Simulation summary

cubic cadmium telluride, under biaxial strain of +1% in the (110) plane, other dimensions fixed | Stillinger-Weber (force field) (remark: without LO-TO splitting) | maximum zone-center phonon frequency (no LO-TO splitting): 167 cm-1; vs experiment: unstrained CdTe (F-43m): highest zone-centre phonon 141 cm⁻¹ (Raman scattering)
Ga5BP6 (space group Cm) | PET-MAD-S 1.6 (machine-learned potential) (remark: without LO-TO splitting) | maximum zone-center phonon frequency (no LO-TO splitting): 592 cm-1
wurtzite tin carbide | DFT (PBE) (remark: without LO-TO splitting) | maximum zone-center phonon frequency (no LO-TO splitting): 615 cm-1
MgCd2Zn3O6 (space group R3) | SevenNet-l3i5 (machine-learned potential) (remark: without LO-TO splitting) | maximum zone-center phonon frequency (no LO-TO splitting): 543 cm-1
Sr5Zn4Al (space group P4/mmm) | SevenNet-l3i5 (machine-learned potential) (remark: without LO-TO splitting) | maximum zone-center phonon frequency (no LO-TO splitting): 145 cm-1
V3Si (space group Fm-3m) | DFT (PBEsol) (remark: without LO-TO splitting) | maximum zone-center phonon frequency (no LO-TO splitting): 377 cm-1
Ge3S2Se (space group P2/m) | PET-OMat-S (machine-learned potential) (remark: without LO-TO splitting) | maximum zone-center phonon frequency (no LO-TO splitting): 221 cm-1
Ga2PN (space group P-4m2), P = 8 GPa | PBE+D4 (remark: without LO-TO splitting) | maximum zone-center phonon frequency (no LO-TO splitting): 537 cm-1
ordered Ge0.75Si0.25 (space group P63mc) | DFT (PBE) (remark: without LO-TO splitting) | maximum zone-center phonon frequency (no LO-TO splitting): 379 cm-1
Sc2Ru3Fe3C2 (space group P-4m2) | DFT (PBE) (remark: without LO-TO splitting) | maximum zone-center phonon frequency (no LO-TO splitting): 705 cm-1
TaSi3C4 (space group P3m1) | GFN1-xTB (tight binding) (remark: without LO-TO splitting) | maximum zone-center phonon frequency (no LO-TO splitting): 808 cm-1
Mg3SeTe2 (space group Imm2), under biaxial strain of +0.75% in the (010) plane | CHGNet 0.3.0 (machine-learned potential) (remark: without LO-TO splitting) | maximum zone-center phonon frequency (no LO-TO splitting): 238 cm-1
GaAl5P3Sb3 (space group Cm) | PET-OMat-S (machine-learned potential) (remark: without LO-TO splitting) | maximum zone-center phonon frequency (no LO-TO splitting): 406 cm-1
PtNiTe2 (space group P-3m1) | DFT (PBE) (remark: without LO-TO splitting) | maximum zone-center phonon frequency (no LO-TO splitting): 181 cm-1
ordered CoGe0.25Si0.75 (space group R3) | SevenNet-l3i5 (machine-learned potential) (remark: without LO-TO splitting) | maximum zone-center phonon frequency (no LO-TO splitting): 394 cm-1
ordered Ta0.875Nb0.125 (space group Im-3m) | PET-MAD-S 1.6 (machine-learned potential) (remark: without LO-TO splitting) | maximum zone-center phonon frequency (no LO-TO splitting): 172 cm-1
titanium dioxide (TiO2) (space group Fd-3m) | DFT (PBE) (remark: without LO-TO splitting) | maximum zone-center phonon frequency (no LO-TO splitting): 969 cm-1; vs experiment: TiO2 (rutile, P42/mnm): highest zone-centre phonon 826 cm⁻¹ (Raman)
CuMoN2 (space group P63/mmc) | PET-OMat-S (machine-learned potential) (remark: without LO-TO splitting) | maximum zone-center phonon frequency (no LO-TO splitting): 596 cm-1
MgMnO2 (space group P3m1) | DFT (PBE) (remark: not the ground state; without LO-TO splitting) | maximum zone-center phonon frequency (no LO-TO splitting): 499 cm-1
rock-salt ZnO (space group Fm-3m), -1% uniaxial strain along [110] | rigid-ion Morse (force field) (remark: without LO-TO splitting) | maximum zone-center phonon frequency (no LO-TO splitting): 349 cm-1; vs experiment: unstrained ZnO (P63mc): highest zone-centre phonon 551.7 cm⁻¹ (single crystal, 10 K, inelastic neutron scattering)
Ba2GaNbO6 (space group Pmm2) | PET-OMAD-S (machine-learned potential) (remark: doubtful; without LO-TO splitting) | maximum zone-center phonon frequency (no LO-TO splitting): 668 cm-1
ZrTa2C3 (space group P-3m1) | PET-OMAD-S (machine-learned potential) (remark: without LO-TO splitting) | maximum zone-center phonon frequency (no LO-TO splitting): 677 cm-1
TaSiC2 (space group P63mc) | DFT (PBE) (remark: without LO-TO splitting) | maximum zone-center phonon frequency (no LO-TO splitting): 692 cm-1
rock-salt vanadium carbide | rev-vdW-DF2 (remark: without LO-TO splitting) | maximum zone-center phonon frequency (no LO-TO splitting): 554 cm-1
ordered Hf0.5Ti0.5S1.75Se0.25 (space group Cm) | PET-MAD-S 1.6 (machine-learned potential) (remark: without LO-TO splitting) | maximum zone-center phonon frequency (no LO-TO splitting): 362 cm-1
ordered YSc0.5Al0.5N2 (space group R-3m) | DFT (PBE) (remark: without LO-TO splitting) | maximum zone-center phonon frequency (no LO-TO splitting): 627 cm-1
TiW (space group Pm-3m), +2.4% uniaxial strain along [111] | DFT (PBEsol) (remark: without LO-TO splitting) | maximum zone-center phonon frequency (no LO-TO splitting): 243 cm-1
L10 FeNi (space group P4/mmm), -3% uniaxial strain along [110], other dimensions held | PET-OMat-S (machine-learned potential) (remark: without LO-TO splitting) | maximum zone-center phonon frequency (no LO-TO splitting): 300 cm-1
rock-salt scandium monosulfide (space group Fm-3m) | LDA+SOC (remark: without LO-TO splitting) | maximum zone-center phonon frequency (no LO-TO splitting): 338 cm-1
WAl2B2 (space group Imm2) | PET-OMat-S (machine-learned potential) (remark: without LO-TO splitting) | maximum zone-center phonon frequency (no LO-TO splitting): 808 cm-1
CoZn (space group P-6m2), under biaxial strain of +0.75% in the (0001) plane | CHGNet 0.3.0 (machine-learned potential) (remark: without LO-TO splitting) | maximum zone-center phonon frequency (no LO-TO splitting): 254 cm-1
hafnium ditelluride (HfTe2) (space group P-3m1), +2.4% uniaxial deformation along [0001], cell otherwise fixed | PBE+D3(BJ) (remark: without LO-TO splitting) | maximum zone-center phonon frequency (no LO-TO splitting): 182 cm-1